Simulation summary

With HSEsol, we obtain for an atomically thin sheet of BaBrI a computed electronic band gap of 5.53 eV.

In experiments on HfN (Fm-3m), the band gap is 0 eV (a metal, no gap). With rev-vdW-DF2, we obtain for rock salt HfN a computed electronic band gap of 0.00 eV.

With r2SCAN+rVV10, we obtain for AlOCl (#59) (-1% [100] uniaxial strain) a lowest ω_opt(Γ) (< 0 if imaginary) of 131.8 cm-1.

With rev-vdW-DF2, we obtain for orthorhombic GeSe ((100) biaxial strain, ε = -2%) an energy difference ΔE with respect to the unstrained lattice of 6.452 meV per atom and a mean in-plane stress (negative in compression) of -2.214 GPa.

Calculations on MgCd3Zn2S6 (#156) (-0.75% [1-100] uniaxial strain) with HSE06@PBE yield a computed direct gap E_g,dir of 2.251 eV.

Calculations on TiW2NbC4 (Pmm2) (at 5 GPa) with LDA yield an average DOS within approximately ±0.2 eV of the Fermi level of 0.637 states/eV per atom.

Calculations on TiTa2Nb3N6 (#156) ((0001) biaxial strain, ε = -0.8%) with PBEsol yield a cell volume per atom of 10.3 Å³ per atom.

With PBE+D3(BJ), we obtain for HfZrSnS6 (#156) a unit-cell parameter a of 3.632 angstrom, a unit cell dimension c of 17.28 angstrom, a D_calc of 4.885 g/cm³, a mean distance to the closest neighbouring atom of 2.557 angstrom, a d_min(Hf–first shell) of 2.543 angstrom and a maximum distance from Hf to its first-shell neighbors of 2.543 angstrom.

Calculations on cubic RbCdF3 with SCAN yield a cell volume per atom of 17.0 Å³ per atom.

Calculations on L11 NiCu (R-3m) (at 1.5 GPa) with PBEsol yield an average DOS within approximately ±0.2 eV of the Fermi level of 0.856 states/eV per atom and a Fermi-surface average of v_F of 3.485 10⁵ m/s.

As measured, unstrained GaP (cubic, F-43m) has an electronic permittivity of 9. With PBE, we obtain for wurtzite GaP (#186) (+1.5% (0001) biaxial strain, out-of-plane dimension fixed) (remark: doubtful) a mean high-frequency relative permittivity of 10.62.

Calculations on Ga4Te2SeS (Pm) with LDA yield a cell volume per atom of 25.8 Å³ per atom.

As measured, CoSi (P213) at ambient pressure has a highest zone-centre phonon of 420 cm⁻¹ (single crystal, infrared reflectivity). With PBE, we obtain for B2 CoSi (P = 1.5 GPa) (remark: without LO-TO splitting) an ω_max(Γ) of 269 cm-1.

Measurements on ZrSiO4 (I41/amd) find a volume of 10.99 Å³/atom (diffraction). With MACE-MPA-0 (machine-learned potential), we obtain for ZrSiO4 (#3) a cell volume per atom of 17.2 Å³ per atom.

With PBEsol, we obtain for CuTi (#221) (lattice fixed to that of CuZr) a magnetic moment of 0.46 Bohr magnetons per atom.

Experiment gives ZnTe (P63mc) at ambient pressure a volume of 27.59 Å³/atom (diffraction). Calculations on wurtzite ZnTe (#186) (P = 4 GPa) with SCAN yield a cell volume per atom of 26.3 Å³ per atom.

With LDA, we obtain for an atomically thin sheet of ZrTe2 (under an in-plane biaxial strain of +1.5%) (remark: doubtful) an energy difference ΔE with respect to the unstrained lattice of 3.922 meV per atom.

With rev-vdW-DF2, we obtain for Mo4SeS (P3m1) an average DOS within approximately ±0.4 eV of the Fermi level of 0.827 states/eV per atom.

Calculations on hcp Re (#194) (-0.8% [1-100] uniaxial strain) with LDA yield an average DOS within approximately ±0.2 eV of the Fermi level of 0.802 states/eV per atom.

Calculations on ordered FeNi2Ge0.5Si0.5 (#123) with PBE yield a magnetic moment of 0.73 Bohr magnetons per atom.

Calculations on ordered PtTiGe0.5Si1.5 (#6) with optB86b-vdW yield an average DOS within approximately ±0.2 eV of the Fermi level of 0.619 states/eV per atom.

Calculations on TlGaPAs (#25) (-1% [001] uniaxial strain) with LDA yield a cell volume per atom of 24.1 Å³ per atom.

Calculations on ScSi2TaO8 (#119) with optB86b-vdW yield an average electron effective mass of 1.82 m_0.

Calculations on HfTiB2 (Pmc21) with LAK yield an average DOS within approximately ±0.2 eV of the Fermi level of 0.416 states/eV per atom.